| crystal | symmetry | case | measured | functional | remark | result |
|---|---|---|---|---|---|---|
| CsAu3Se2 | P-3m1 | on the lattice of CsAu3S2 | - | HSE06@PBE | - | computed minimum direct energy gap 2.376 eV |
| Cd1 Mg3 O8 Zn4 | #6 | - | - | DFT (r2SCAN) | - | lattice constant a 5.238 Å; cell length b 6.622 Å; c-axis length 5.689 Å; ρ 4.837 g/cm³; average nearest-neighbor distance ⟨dNN⟩ 1.976 Å; angle between the a and c axes of the conventional cell 90.01 degrees |
| cubic perovskite CsPbF₃ | - | - | volume 21.77 Å³/atom (diffraction) | DFT (PBE) | - | V/N 23.5 A^3/atom |
| demicheleite-(Br) (BiSBr) | Pnma | +0.75% uniaxial strain along [010] | - | PBE+D3(BJ) | - | conduction-band effective mass 0.39 mₑ |
| Cl2 Hg1 | - | 2D slab | - | DFT-LDA | - | conduction-band effective mass 0.64 mₑ |
| Bi1 Br2 F2 Na1 | #99 | +1% biaxial strain in the (001) plane | - | DFT (PBEsol) | - | lowest zone-center optical phonon frequency (negative if imaginary) 31.87 cm-1 |
| Fe1 La1 Na1 O6 Ta1 | #216 | - | - | DFT (r2SCAN) | - | V/N 12.2 A^3/atom |
| O8 Ti1 V3 | #12 | +2.25% shear strain between [100] and [010] | - | HSE03 | - | max. atomic spin moment ms 0.824 Bohr magnetons |
| Mg1 P2 Sn1 | #156 | - | - | DFT (PBE) | doubtful | c44 17.74 GPa; polycrystalline Poisson's ratio ν (Hill average) 0.317; longitudinal sound speed in the polycrystalline material 4.940 km s⁻¹; isotropic aggregate VS 2.557 km s⁻¹; elastic Debye temperature θD 288.9 K |
| Ga1 S1 | - | 2D slab | - | DFT (PBE) | - | IP 6.23 eV |
| Al1 As3 Ga2 | #44 | +1% biaxial strain in the (001) plane | - | DFT-LDA | without LO-TO splitting | highest Γ-point phonon frequency 358 cm-1 |
| Pb1 Pt6 Sb1 | #123 | - | - | vdW-DF2 | - | computed bandgap 0.00 eV |